Computed values

formula & space group & case & expt. & functional & remark & result \\
\hline
TeAsBr & P3m1 & - & - & rev-vdW-DF2 & - & bulk modulus B 29 GPa \\
NaScS2 & P63/mmc, hexagonal & - & - & DFT (r2SCAN) & - & theoretical density 2.701 g cm⁻³; average nearest-neighbor distance 2.668 Å; lattice parameter a 3.749 Å; lattice constant c 13.34 Å; mean distance between the sodium site and the 6 closest atoms 2.880 Å \\
UCu2P2 & P-3m1 & - & - & DFT (PBEsol) & doubtful & mean density of states in a window of roughly ±0.2 eV centred on EF 0.861 states/eV per atom \\
Nb4Pt2In5 & P2/m & - & - & DFT (PBEsol) & - & formation energy from the elements -0.2 eV per atom \\
Sc3Ag2Cu & P-3m1, trigonal & - & - & hybrid DFT (HSE06) & - & formation energy from the elements -0.3 eV per atom \\
Ca3HfZrO7 & I4mm, tetragonal & - & - & DFT (r2SCAN) & - & electron effective mass 0.56 m_e \\
ideal β-cristobalite silicon(IV) oxide & - & +4.5% uniaxial strain along [111] & unstrained SiO2 (Fd-3m): volume = 15.04 Å³/atom (diffraction) & DFT (r2SCAN) & - & volume 17 Å³/atom \\
Rb2CuAuI6 & I4/mmm, tetragonal & - & - & DFT (PBEsol) & - & mh* (harmonic average over directions) 0.238 m_e \\
zircon-type scandium orthovanadate & - & - & - & DFT (r2SCAN) & - & median energy of optical transitions 6.852 eV \\
ZrMo3S5Te3 & P3m1, trigonal & - & - & MACE-MPA-0 (machine-learned potential) & doubtful: it includes the strain energy of another functional's geometry & formation energy from the elements -0.7 eV per atom \\
RuSb4 & C2221, orthorhombic & - & - & SevenNet-l3i5 (machine-learned potential) & without LO-TO splitting & ω_max(Γ) 208 cm-1 \\
In4Ge4Te3S & Pm, monoclinic & - & - & HLE17 & doubtful: the gap is so narrow that the bands may be crossed or inverted & computed band-gap energy 0.0 eV \\
SrCaSnO4 & Cmcm & - & - & DFT (PBEsol) & - & computed band-gap energy 2.8 eV \\
CdInPS & R3m, rhombohedral & - & - & PET-OMAD-S (machine-learned potential) & - & Voigt–Reuss–Hill shear modulus 24.74 GPa; VRH Young's modulus 65.32 GPa; second-order elastic constant C11 100.2 GPa; second-order elastic constant C12 42.35 GPa; second-order elastic constant C13 37.76 GPa; second-order elastic constant C33 107.9 GPa \\
FeCo3Pd & P-1, triclinic & +0.5% uniaxial strain along [010] & - & DFT (r2SCAN) & - & computed band-gap energy 0.0 eV \\
Mg4Se2I3Br & Cm & - & - & GW (G0W0@r2SCAN) & - & computed min. direct gap 4.307 eV \\